Task: estimate the DFT-PBE result for spinel zinc iron oxide.
Answer: spin moment per Fe atom 3.62 μB and spin moment per O atom 0.08 μB
In experiments on ZnFe2O4 (Fd-3m), the ordered moment is 3 μB (single crystal, for Fe, 6 K, single-crystal neutron diffraction).

Task: estimate the vdW-DF2 result for sillenite-type Bi12GeO20.
Answer: mean atomic volume 17.8 A^3/atom
When it is measured, the volume is 15.82 Å³/atom (diffraction).

Task: estimate the revPBE result for rock salt calcium monoselenide.
Answer: static k value 13.2
In experiments on CaSe (Fm-3m), the static permittivity is 7.8.

Task: estimate the revTPSS result for palladium(II) iodate [Pbca].
Answer: cell length a 5.979 angstrom, lattice parameter b 6.095 angstrom and lattice parameter c 15.011 angstrom
In the lab, Pd(IO3)2 (Pbca) shows a = 5.839, b = 6.037, c = 15.071 Å (293 K, diffraction, on the paper's own axes).

Task: estimate the rVV10 result for K3Ta2AsS11 [Cc].
Answer: mean atomic volume 24.7 A^3/atom
In the lab, it shows a volume of 24.22 Å³/atom (100 K, diffraction).

Task: estimate the DFT-r2SCAN result for hauerite (manganese disulphide) [Pa-3].
Answer: isotropic shear modulus 39.2 GPa, orientation-averaged Young's modulus 98.1 GPa, Poisson coefficient ν in the isotropic approximation 0.252, elastic tensor component C11 122 GPa, elastic tensor component C12 38.0 GPa and elastic tensor component C13 38.0 GPa

Q: What does LAK give for wurtzite GaN [P63mc] (remark: without LO-TO splitting)?
A: The highest Γ-point phonon frequency is 693 cm⁻¹.
When it is measured, the highest zone-centre phonon is 692 cm⁻¹ (300 K, inelastic x-ray scattering).

Q: What does vdW-DF3-opt2 give for thallous telluride [C2/c]?
A: The formation energy from the elements is -0.27 eV atom⁻¹.
In the lab, it shows a formation enthalpy of -19.2 kcal/mol, or -0.278 eV/atom (298 K).

Q: What does r²SCANh give for cobalt(II) tantalate [P42/mnm]?
A: The formation energy from the elements is -2.78 eV atom⁻¹.

Task: estimate the PET-MAD (a learned potential that was trained on r²SCAN), at its own relaxed structure and not DFT's result for Na2Te [Fm-3m].
Answer: formation energy from the elements -1.14 eV atom⁻¹
In experiments on Na2Te (Fm-3m), the formation enthalpy is -353 kJ/mol, or -1.22 eV/atom (cubic, 298 K).

Task: estimate the B3LYP result for Tl3AsS4 [Pnma] (at the r2SCAN+rVV10 geometry) (remark: it relaxed far from the starting structure).
Answer: theoretical VBM–CBM gap 2.61 eV
In experiments on it, the band gap is 1.8 eV.

Q: What does DFT (LDA) give for Rh2VSn [I4/mmm]?
A: The mean atomic volume is 14.4 A^3/atom.
Measurements on Rh2VSn (I4/mmm) find a volume of 15.04 Å³/atom (diffraction).

Task: estimate the vdW-DF3-opt2 result for La3Se4 [I-43d].
Answer: formation energy from the elements -2.08 eV atom⁻¹
Measurements on it find a formation enthalpy of -1.984 eV/atom (298 K).

Task: estimate the rev-vdW-DF2 result for chalcopyrite CdGeP2 [I-42d].
Answer: cell length a 5.771 angstrom and lattice parameter c 10.902 angstrom
Experimentally, it has a = 5.741, c = 10.775 Å (chalcopyrite, 298 K).

Q: What does BLYP give for natisite-type Li2TiGeO5?
A: The high-frequency dielectric constant ε_∞ is 3.64.

Task: estimate the HSEsol result for Ga2SnGeS6 [Fdd2].
Answer: formation energy from the elements -0.57 eV atom⁻¹

Task: estimate the RPBE result for pyrite-type silicon diarsenide [Pa-3].
Answer: mean atomic volume 19.3 A^3/atom
In experiments on SiAs2 (Pa-3), the volume is 18.21 Å³/atom (diffraction).

Q: What does HSE06+D3 give for palmierite-type barium orthovanadate?
A: The formation energy from the elements is -3.03 eV atom⁻¹.

Q: What does DFT-PBEsol give for Cs2ZnSn3Se8 [P212121]?
A: The mean atomic volume is 32.0 A^3/atom.
Experimentally, it has a volume of 32.44 Å³/atom (293 K, diffraction).

Task: estimate the AM05 result for Ba2B10O17 [P-1] (remark: it relaxed far from the starting structure).
Answer: mean atomic volume 11.0 A^3/atom
In the lab, it shows a volume of 10.64 Å³/atom (296 K, diffraction).

Q: What does BEEF-vdW give for ilmenite magnesium titanium trioxide?
A: The theoretical min. direct gap is 3.59 eV.
Measurements on it find a band gap of 3.7 eV (geikielite).

Task: estimate the DFT-r2SCAN result for CeCo3B2 [P6/mmm].
Answer: spin moment per Ce atom 0.54 μB and spin moment per Co atom 0.73 μB

Task: estimate the BEEF-vdW result for CaFeSi2O6 hedenbergite.
Answer: formation energy from the elements -2.54 eV atom⁻¹
As measured, it has a formation enthalpy of -2840 kJ/mol (298.15 K, critical compilation of experimental data).

Q: What does G0W0@PBE give for cubic scandium sesquioxide [Ia-3] (r2SCAN-optimized structure)?
A: The theoretical VBM–CBM gap is 6.34 eV.
Experiment gives it a band gap of 5.7 eV.

Q: What does HSE06+D3 give for hexagonal cadmium(II) selenide (remark: of the electrons alone, at long wavelengths)?
A: The optical index n is 2.44 and the optical birefringence is 0.0211.
In the lab, CdSe (P63mc) shows a refractive index of 2.42 (wavelengths above 8 um) and a size of the birefringence of 0.0195 (single crystal, at 2600 nm).

Q: What does DFT-HSE06 give for K3Ta2AsSe11 [Cc]?
A: The theoretical VBM–CBM gap is 2.06 eV.

Q: What does rev-vdW-DF2 give for NiTa2O6 [P42/mnm]?
A: The formation energy from the elements is -2.51 eV atom⁻¹.

Q: What does RPBE give for α-aluminum(III) oxide [R-3c]?
A: The mean atomic volume is 8.9 A^3/atom.
Measurements on Al2O3 (R-3c) find a volume of 8.47 Å³/atom (300 K, diffraction).

Task: estimate the revPBE+D3 result for Sm2O3 [C2/m].
Answer: cell length a 14.252 angstrom, lattice parameter b 3.613 angstrom, lattice parameter c 8.863 angstrom and unit cell parameter beta 100.03 deg
Measurements on it find a = 14.16, b = 3.621, c = 8.84 Å (powder X-ray diffraction, on the paper's own axes).

Q: What does HSE06+D3 give for ilmenite nickel titanium trioxide (remark: D3 may have made this false)?
A: The highest phonon frequency as q → 0 including the nonanalytic term is 807 cm⁻¹.

Q: What does r²SCANh give for delafossite copper(I) gallium oxide?
A: The highest phonon frequency as q → 0 including the nonanalytic term is 772 cm⁻¹.

Task: estimate the HSE06+D3 result for EuIrGe3 [I4mm].
Answer: mean atomic volume 18.9 A^3/atom